DFT (PBE) run on Na₂ZrMoO₆ [R3, no. 146] (remark: doubtful) finished: hole mass (harmonic mean over directions) = 4.065 m_e
DFT (PBEsol) run on Ta₂O₅ [Pmmn, no. 59], uniaxially strained by +2.25% along [010] finished: volume = 14 Å³ per atom [expt.: unstrained Ta2O5 (Pmmm): volume = 12.73 Å³/atom (diffraction)]
DFT (PBEsol) run on AuAgI₂ [R3m, no. 160] finished: lowest optical phonon at the zone centre (negative if imaginary) = 15.81 cm⁻¹
DFT (PBE) run on hexagonal delafossite YCuO₂ finished: lowest optical phonon at the zone centre (negative if imaginary) = 38.35 cm⁻¹, mean electronic relative permittivity = 4.869, long-wavelength refractive index (mean over directions) = 2.207, birefringence (extraordinary less ordinary index) = -0.123
MACE-MPA-0 (machine-learned potential) run on Lu2PN [P4/mmm] finished: bulk modulus = 135 GPa
r2SCAN meta-GGA run on Hf₄Se₅Te₃ [Cm, no. 8], Cm atomic arrangement with 54% mixed pairs finished: density of states within about 0.4 eV of the Fermi level = 0.130 states/eV per atom
r2SCAN meta-GGA run on Rb4HCl3 [P4/mmm] finished: hole mass (harmonic mean over directions) = 2.071 m_e
PET-OMAD-S (machine-learned potential) run on K2NiF4-type Sr₂MoO₄, at p = 8 GPa finished: volume = 13 Å³ per atom
DFT (PBE) run on Zn₃Pt₃Si₂ [Pmmm, no. 47], at p = 4 GPa finished: density of states within about 0.2 eV of the Fermi level = 0.289 states/eV per atom
DFT (PBE) run on ZnS [Fm-3m], at 12 GPa (remark: doubtful) finished: density of states within about 0.2 eV of the Fermi level = 0.093 states/eV per atom
DFT (PBE) run on TiCu [P4/nmm], -3% biaxial strain in the (001) plane finished: density of states within about 0.2 eV of the Fermi level = 0.609 states/eV per atom, mean Fermi velocity = 3.960 10⁵ m/s, energy relative to the unstrained cell = 13.14 meV/atom, mean in-plane stress, positive in tension = -4.317 GPa
PET-OMAD-S (machine-learned potential) run on LiTaO3 [Cmcm], -1% biaxial strain in the (100) plane finished: volume = 14 Å³ per atom [expt.: unstrained LiTaO3 (R3c): volume = 10.57 Å³/atom (293 K, diffraction)]